compound	space group	case	method	remark	result	observed
ZnCuRhY	F-43m, No. 216	-	PBEsol	-	E_f -0.3 eV per atom	-
InAgSe2	Pmn2_1, No. 31	-	r2SCAN	-	calculated energy gap 0.0 eV	InAgSe2 (chalcopyrite, I-42d): band gap 1.2 eV (298 K)
GeSi2	I4_1/amd, No. 141	under 0.5 GPa pressure	GLLB-SC	-	calculated direct gap E_g,dir 0.813 eV	-
AlGaBP3	P3m1, No. 156	-	AM05	-	orientationally averaged effective hole mass (harmonic average) 0.277 m0	-
Al4Co3Ir	P4/mmm, No. 123	-	PBEsol	without LO-TO splitting	top zone-centre optical mode 429 1/cm	-
AlGaSc2N4	P3m1, No. 156	-	PBEsol on HSE06 bands+SOC	-	isotropically averaged electron mobility μ_e at 300 K 489.7 cm² V⁻¹ s⁻¹; electron mobility in the ab plane at 300 K 623.7 cm² V⁻¹ s⁻¹; electron mobility μ_e in the c direction at 300 K 221.8 cm² V⁻¹ s⁻¹	-
NbTiSc2Ge2	P-4m2, No. 115	-	HSE06	-	electronic DOS in a window of about ±0.2 eV centered on the Fermi energy 0.508 states/eV per atom	-
BiZn4Ba2P3	C222, No. 21	-	r2SCAN	-	electronic DOS in a window of about ±0.4 eV centered on the Fermi energy 0.309 states/eV per atom; ω_max(Γ) of the simulation cell 271.7 1/cm	-
VSe2	P63mc	on the lattice of VS2	r2SCAN+D3(BJ)	-	lowest Γ-point phonon frequency excluding acoustic modes (imaginary reported as negative) 43.71 1/cm	-
AuIn2	P4/mmm	on the lattice of PdIn2	r2SCAN-L	-	electronic DOS in a window of about ±0.2 eV centered on the Fermi energy 0.303 states/eV per atom	-
rutile GeO2	P42/mnm	+2% uniaxial strain along [001], other dimensions held	HSE06	-	calculated direct gap E_g,dir 3.300 eV	unstrained GeO2 (rutile, P42/mnm): band gap 4.68 eV (10 K, optical absorption)
PdCs2Br4	I4/mmm, No. 139	with the lattice vectors of Rb2PdBr4	HSE06	-	calculated direct gap E_g,dir 2.860 eV	-
BaSbAs	P2_1/m, No. 11	-	SevenNet-0 (machine-learned potential)	-	shear modulus (VRH average) 11.10 GPa; Young's modulus E in the Hill approximation 29.62 GPa; Poisson's ratio (Voigt–Reuss–Hill average) 0.334; polycrystalline longitudinal elastic wave velocity v_l 2.834 km/s; transverse sound velocity v_t of the polycrystalline aggregate 1.415 km/s; θ_D from the mean sound velocity 146.8 K	-
GaIn3N2As2	Cm, No. 8	+1% equibiaxial strain in (010), other strain components zero	GAM	without LO-TO splitting	top zone-centre optical mode 451 1/cm	-
Nb4N5	I4/m, No. 87	uniaxial [100] strain of +1.5%, laterally clamped	v2-sregTM	-	electronic DOS in a window of about ±0.2 eV centered on the Fermi energy 0.230 states/eV per atom	-
Ga2Au3Dy	P6/mmm, No. 191	-	HSE06	doubtful	electronic DOS in a window of about ±0.2 eV centered on the Fermi energy 0.846 states/eV per atom; spin polarization P close to the Fermi level -64.22 %	-